Simulation summary

Crystal  Symmetry  System  Theory  Remark  Result  experimental value
ordered PbZr₀.₅Ti₀.₅O₃  R3, no. 146  (2-1-13) surface  r2SCAN meta-GGA  -  surface energy 1.00 J/m²  -
Fe₇Co  P4/mmm, no. 123  -  r2SCAN+rVV10  -  energy of formation -0.06 eV per atom  -
ScRu₆P₄  P-6m2, no. 187  -  r2SCAN meta-GGA  -  spin polarisation of the current, negative for the minority spin 0.00 %; lowest plasma frequency of any direction 2.04 eV; highest plasma frequency of any direction 4.45 eV; resistivity times mean free path 20.1 10⁻¹⁶ Ω m²; resistivity times mean free path, along the best axis 9.7 10⁻¹⁶ Ω m²; resistivity times mean free path, along the worst axis 43.6 10⁻¹⁶ Ω m²  -
Cu2HgGeTe2S2  C2  -  r2SCAN meta-GGA  without scattering by electrons  lattice thermal conductivity along a at 300 K by the Boltzmann equation in r2SCAN 1.51 W/(m K); lattice thermal conductivity along b at 300 K by the Boltzmann equation in r2SCAN 1.50 W/(m K); lattice thermal conductivity along c at 300 K by the Boltzmann equation in r2SCAN 1.71 W/(m K); mean lattice thermal conductivity with one isotope of each element at 300 K by the Boltzmann equation in r2SCAN 1.53 W/(m K); lattice thermal conductivity in its best direction at 300 K by the Boltzmann equation in r2SCAN 1.75 W/(m K)  -
La2Al2Sn3  C2/m  -  r2SCAN, quasi-harmonic to first order  -  mean linear thermal expansion at 300 K by r2SCAN 12.62 10⁻⁶/K; mean linear thermal expansion from 300 to 1000 K by r2SCAN 13.2 10⁻⁶/K; mean Grüneisen parameter at 300 K by r2SCAN 1.38; thermal pressure coefficient at 300 K by r2SCAN 1.97 MPa/K  -
Li₂Cr(CO₃)(PO₄)  P2₁, no. 4  -  Boltzmann equation in r2SCAN+U  without scattering by spins  ratio of the best direction's lattice thermal conductivity to the worst's at 300 K by the Boltzmann equation in r2SCAN+U 1.34; lattice thermal conductivity in its worst direction at 300 K by the Boltzmann equation in r2SCAN+U 2.34 W/(m K); mean lattice thermal conductivity in r2SCAN+U at 300 K 2.76 W/(m K)  -
delafossite CuInO2  R-3m  -  r2SCAN meta-GGA  -  bulk modulus 140 GPa  -
Ta₂Se  P4/nmm, no. 129  -  rev-vdW-DF2  -  net moment 0.00 μB per atom  -
cubic rubidium zinc fluoride  -  temperature: 300  Boltzmann equation in r2SCAN  -  mean lattice thermal conductivity at 300 K by the Boltzmann equation in r2SCAN 3.63 W/(m K); lattice thermal conductivity in its worst direction at 300 K by the Boltzmann equation in r2SCAN 3.63 W/(m K); ratio of the best direction's lattice thermal conductivity to the worst's at 300 K by the Boltzmann equation in r2SCAN 1.00; mean width of the phonons, as a share of their frequency, in r2SCAN at 300 K 4.2 %; share of the lattice thermal conductivity that is tunnelling between modes in r2SCAN at 300 K 8.10 %  -
CaMg₄Au₂  P4₂/mnm, no. 136  -  r2SCAN meta-GGA  -  lowest plasma frequency of any direction 4.50 eV; highest plasma frequency of any direction 5.87 eV; plasma frequency along a 4.50 eV; plasma frequency along b 4.50 eV; plasma frequency along c 5.87 eV; root-mean-square Fermi velocity 7.76 10⁵ m/s  -
Ba₂ZnP₂  Ibam, no. 72  -  r2SCAN+rVV10  -  bulk modulus 47 GPa  -
CaMg₈Cu₄  I4/mmm, no. 139  -  r2SCAN meta-GGA  -  net moment 0.00 μB per atom  -
Sr₂YTaO₆ (strontium yttrium tantalate)  I4/m, no. 87  -  HSE06 hybrid DFT  -  calculated least direct gap 5.55 eV; calculated band gap with spin-orbit coupling 5.42 eV  Sr2YTaO6 (P21/c): band gap = 4.7 eV (powder, diffuse reflectance)
Sr9Bi3N2  P-3m1  -  r2SCAN+rVV10  -  calculated band gap 0.00 eV  -
NaSrTa₂O₆F  Imma, no. 74  -  r2SCAN meta-GGA  -  shear modulus 98 GPa; Young's modulus 241 GPa  -
CaSc₂O₄ (calcium scandate)  Pnma, no. 62  -  G0W0 with the Bethe-Salpeter equation (from r2SCAN)  -  calculated optical gap by G0W0 and the Bethe-Salpeter equation 5.59 eV; energy of the lowest direct exciton by G0W0 and the Bethe-Salpeter equation 5.59 eV; calculated binding energy of the exciton that the optical gap counts 0.49 eV  -